Computed values

Nb2CN (P-6m2) by GGA-PBE -> D(E) averaged from about 0.4 eV below to about 0.4 eV above E_F 0.507 states/eV per atom
trigonal BiAlS3 (No. 156) by PBE+D4 -> calculated energy gap 1.5 eV
In3PAsSb (Cm) by LAK (remark: doubtful: it includes the strain energy of another functional's geometry) -> formation energy -0.4 eV atom⁻¹
hexagonal ordered W0.5Mo0.5S2 (No. 187) by PBE0@PBE -> calculated width of the largest electronic gap close to E_F 1.943 eV, calculated ε(lowest unoccupied) − ε(highest occupied) 1.943 eV [experiment: W0.5Mo0.5S2 (alloy, P63/mmc): band gap 1.4 eV (photoluminescence at ambient conditions)]
In4Se3S (Cm), sheet, 1 layer by HSE06@PBE -> calculated energy gap 2.4 eV
TiCu (P-6m2), neutral Ti-on-Cu antisite, 36-atom cell by GGA-PBE -> avg. 1NN radial relaxation around the defect (+ outward, − inward) 0.084 Å, maximum host-atom displacement Δr_max 0.174 Å
monoclinic ordered MgGe0.5Si0.5N2 (No. 7), Bi_Si center, 1 in 4 by GGA-PBE -> cell spin magnetic moment 1 μB, maximum local spin moment 0.208 μB
zircon-type yttrium orthovanadate(110), 5.0 Å film by RPBE -> conduction band minimum below the vacuum level 4.2 eV
L10 titanium aluminide by r2SCAN meta-GGA -> formation energy -0.5 eV atom⁻¹ [experiment: formation enthalpy -72.7 kJ/mol]
HfZr5C2N4 (Pm) by PET-OMat-S (machine-learned potential) -> Hill shear modulus 146.5 GPa, aggregate Young's modulus Y (VRH) 363.3 GPa, ω_max(Γ) of the simulation cell 592.9 cm^-1, ΔE_mix vs. P21/m Hf3CN2 and P21/m Zr3CN2 -1.058 meV atom⁻¹, Poisson's ratio (Hill) 0.240, longitudinal sound speed in the polycrystalline material 7.320 km s⁻¹
wurtzite zinc oxide(10-10), 8.4 Å film by PBE+D3(BJ) -> ionisation energy 5.8 eV [experiment: ionisation energy 7.82 eV ((10-10) face)]
MgZnO2 (R-3m), (11-20) surface, 7.5 Å film by r2SCAN meta-GGA -> calculated energy gap 1.2 eV [experiment: Mg0.5Zn0.5O (alloy): band gap 4.5 eV (film)]
rhombohedral Pb4GeSeTe4(11-20) (No. 160), 6.6 Å film by GGA-PBEsol -> ⟨d_NN⟩ 2.839 Å, film thickness (nucleus to nucleus) 4.495 Å, shortest interatomic distance 2.550 Å
tetragonal Zr2CO(110) (No. 123), 9.2 Å film by r2SCAN meta-GGA -> work function φ 2.6 eV
tetragonal FeCo2Ni (No. 123) by GGA-PBE (remark: doubtful: it includes the strain energy of another functional's geometry) -> formation energy 0.0 eV atom⁻¹
monoclinic BiPTa2O4S4 (No. 8), freestanding sheet, 2 layers by PBE+D3(BJ) (remark: doubtful) -> conduction band minimum below the vacuum level 4.0 eV
CaBrCl (P2/m), (110) surface, 7.1 Å film by DFT-LDA -> ionisation energy 7.0 eV
AgCuS (Pnma) by GGA-PBEsol -> calculated width of the largest electronic gap close to E_F 0.502 eV, calculated ε(lowest unoccupied) − ε(highest occupied) 0.502 eV [experiment: AgCuS (room-temperature orthorhombic (beta), Cmc21): band gap 1.25 eV (powder, 300 K, diffuse reflectance)]
orthorhombic TiNbO4(010) (No. 30), 7.0 Å film by GGA-PBE (remark: doubtful: it includes the strain energy of another functional's geometry) -> γ_surf 1.2 J/m²
rutile-type silica(110), 8.9 Å film by PBE+D3(BJ) (remark: doubtful: it includes the strain energy of another functional's geometry) -> γ_surf 1.7 J/m² [experiment: SiO2 (phase not stated): mean surface energy 0.2577 J/m² (powder, filler surface in air, sum of dispersion and polar components, gravimetric wetting measurement)]
Si2CGe (R3m), neutral Ge-on-Si antisite (site 3 of 4), 32-atom cell, from the pure elements by PBE+D3 (remark: doubtful: it includes the strain energy of another functional's geometry) -> defect formation enthalpy ΔH_f 0.6 eV
CsRbSnBr6 (F-43m) by HSE06@PBE (remark: doubtful) -> calculated width of the largest electronic gap close to E_F 2.296 eV
V2CSi (R-3m), (11-20) surface, 7.2 Å film by r2SCAN meta-GGA -> γ_surf 2.4 J/m²
orthorhombic ordered Ge0.5Si0.5O2 (No. 65), Ag_Si center, under -1.5% of biaxial strain in the (001) plane ({001} on the underlying tetragonal axes), 1 in 8 by HSE06 hybrid DFT -> calculated width of the largest electronic gap close to E_F 2.796 eV, calculated ε(lowest unoccupied) − ε(highest occupied) 1.490 eV, cell spin magnetic moment 1 μB, maximum local spin moment 0.328 μB